Co2CaO4 (Cmcm, #63); r2SCAN+rVV10; volume: 9.3 Å³/atom
VTi2C3 (Immm, #71); PBEsol; volume: 9.5 Å³/atom
GeSi2N4 (Cc, #9); GFN1-xTB (tight binding); volume: 10.9 Å³/atom
MgCd4HgSe3S3 (Cm); SevenNet-0 (machine-learned potential); volume: 27.7 Å³/atom
antifluorite dipotassium telluride; PET-MAD-S 1.6+D3(BJ) (machine-learned potential); volume: 43.9 Å³/atom; vs experiment: volume = 45.15 Å³/atom (diffraction)
WTaN2 (Imm2, #44); PBE; volume: 10.6 Å³/atom
layered perovskite TiLaLiO4; PET-OMAD-S (machine-learned potential) (remark: doubtful: it relaxed to a cell whose proportions differ from the given one's by over 8%); volume: 12.0 Å³/atom; vs experiment: volume = 12.28 Å³/atom (diffraction)
NiCoSi2 (Pmn21, #31); MACE-MPA-0 (machine-learned potential); volume: 11.8 Å³/atom
AlBN2 (R3m, #160); PET-MAD-S 1.6+D3(BJ) (machine-learned potential); volume: 8.1 Å³/atom
ZnSeO3 (zinc selenite) (Pnma, #62); LDA; volume: 10.7 Å³/atom; vs experiment: ZnSeO3 (Pbca): volume = 13.40 Å³/atom (diffraction)
SnPbS2 (P4/mmm); PBE; volume: 26.0 Å³/atom
CrTaO4 (chromium(III) tantalate) (Cmmm, #65); PBEsol; volume: 10.7 Å³/atom